Computed values

Calculations on hexagonal Ti$_5$MoSn$_3$ (P6$_3$/mcm) with r2SCAN meta-GGA yield a ΔH$_f$ of -0.31 eV per atom. Calculations on Cs2K2Sr2Ti3Ta2O14F2 (Fmm2) with r²SCAN+rVV10 yield a ΔH$_f$ of -3.21 eV per atom. With r2SCAN meta-GGA, we obtain for TiO2 (C2/m) a ΔH$_f$ of -3.30 eV per atom. Experimentally, TiO2 (P42/mnm) has a formation enthalpy of -943.9 kJ/mol (298 K, CODATA review of thermochemical data). With r2SCAN meta-GGA, we obtain for orthorhombic La$_2$Pb$_5$Sn$_3$ (Cmmm) a ΔH$_f$ of -0.42 eV per atom. Calculations on rhombohedral Cu$_{31}$Zn$_6$Ga$_{14}$ (R3m) with r2SCAN meta-GGA yield a ΔH$_f$ of -0.09 eV per atom. With r²SCANh, we obtain for cubic BaAuSb (F$\bar{4}$3m) a ΔH$_f$ of -0.83 eV per atom. With r2SCAN meta-GGA, we obtain for hexagonal BPH (P6$_3$mc) a ΔH$_f$ of -0.31 eV per atom. Calculations on trigonal NiCu$_4$C$_4$ (P$\bar{3}$m1) with r2SCAN meta-GGA yield a ΔH$_f$ of 0.12 eV per atom. With HSE06 hybrid DFT, we obtain for monoclinic VCu$_5$Sn$_2$ (Pm) a ΔH$_f$ of -0.04 eV per atom. With r2SCAN meta-GGA, we obtain for tetragonal Ni$_4$P$_3$ (P4/mmm) a ΔH$_f$ of -0.46 eV per atom. With r2SCAN meta-GGA, we obtain for ScTi8N11 (C2/m) a ΔH$_f$ of -1.74 eV per atom. With r²SCAN+D4, we obtain for triclinic IrTaF$_9$ (P$\bar{1}$) a ΔH$_f$ of -2.55 eV per atom. Calculations on orthorhombic CaMoO$_3$ (Pnma) (spin-restricted) with r2SCAN meta-GGA yield a ΔH$_f$ of -2.57 eV per atom. Experiment gives CaMoO3 (Pnma) a formation enthalpy of -2.566 eV/atom. With r2SCAN meta-GGA, we obtain for hexagonal MgPtO$_2$(OH)$_2$ (P6$_3$/m) a ΔH$_f$ of -1.37 eV per atom. With r2SCAN meta-GGA, we obtain for monoclinic iridium monosilicide (P2$_1$/c) a ΔH$_f$ of -0.64 eV per atom. When IrSi (Pnma) is measured, the formation enthalpy is -128.8 kJ/mol, or -0.6675 eV/atom (powder, high-temperature direct synthesis calorimetry). Calculations on Rb5Ti4O6F9 (P63/mmc) with HSE06 hybrid DFT yield a ΔH$_f$ of -3.15 eV per atom.